formula, space group, expt., theory, result
orthorhombic CaMnAs₂, Imm2, -, HSE06 hybrid DFT, "theoretical smallest direct band-gap energy Eg,dir 0.65 eV"
trigonal Mn₂SnS₃, P-3m1, -, HSE06 hybrid DFT, "theoretical smallest direct band-gap energy Eg,dir 2.22 eV"
orthorhombic magnesium orthovanadate (Mg₃V₂O₈), Cmce, "optical gap 3.85 eV (fundamental absorption boundary, optical absorption)", r2SCAN meta-GGA, "theoretical smallest direct band-gap energy Eg,dir 3.72 eV"
LiInGeTe4, I-4, -, HSE06 hybrid DFT, "theoretical smallest direct band-gap energy Eg,dir 1.97 eV"
rhombohedral SnBi₂Po₂Te₂, R-3m, -, HSE06 hybrid DFT, "theoretical smallest direct band-gap energy Eg,dir 0.42 eV"
tetragonal rubidium calcium trifluoride, -, RbCaF3 (Pm-3m): band gap 10.9 eV, HSE06 hybrid DFT, "theoretical smallest direct band-gap energy Eg,dir 8.79 eV"
monoclinic lead fluoride sulfate (Pb₂(SO₄)F₂), C2/c, -, HSE06 hybrid DFT, "theoretical smallest direct band-gap energy Eg,dir 5.14 eV"
tetragonal Cs₂Cd₂IBr₅, I422, -, HSE06 hybrid DFT, "theoretical smallest direct band-gap energy Eg,dir 1.72 eV; theoretical fundamental gap including spin–orbit effects 1.52 eV"
Ca2MgWO6, R-3, -, HSE06 hybrid DFT, "theoretical smallest direct band-gap energy Eg,dir 4.88 eV"
ZnBeBr7Cl, C2/c, -, r²SCAN+rVV10, "theoretical smallest direct band-gap energy Eg,dir 1.84 eV"
2H-SnS2, P-3m1, smallest direct gap 2.88 eV (optical measurement), HSE06 hybrid DFT, "theoretical smallest direct band-gap energy Eg,dir 2.74 eV"
monoclinic Cd₃SbI₃, Pm, -, HSE06 hybrid DFT, "theoretical smallest direct band-gap energy Eg,dir 1.59 eV"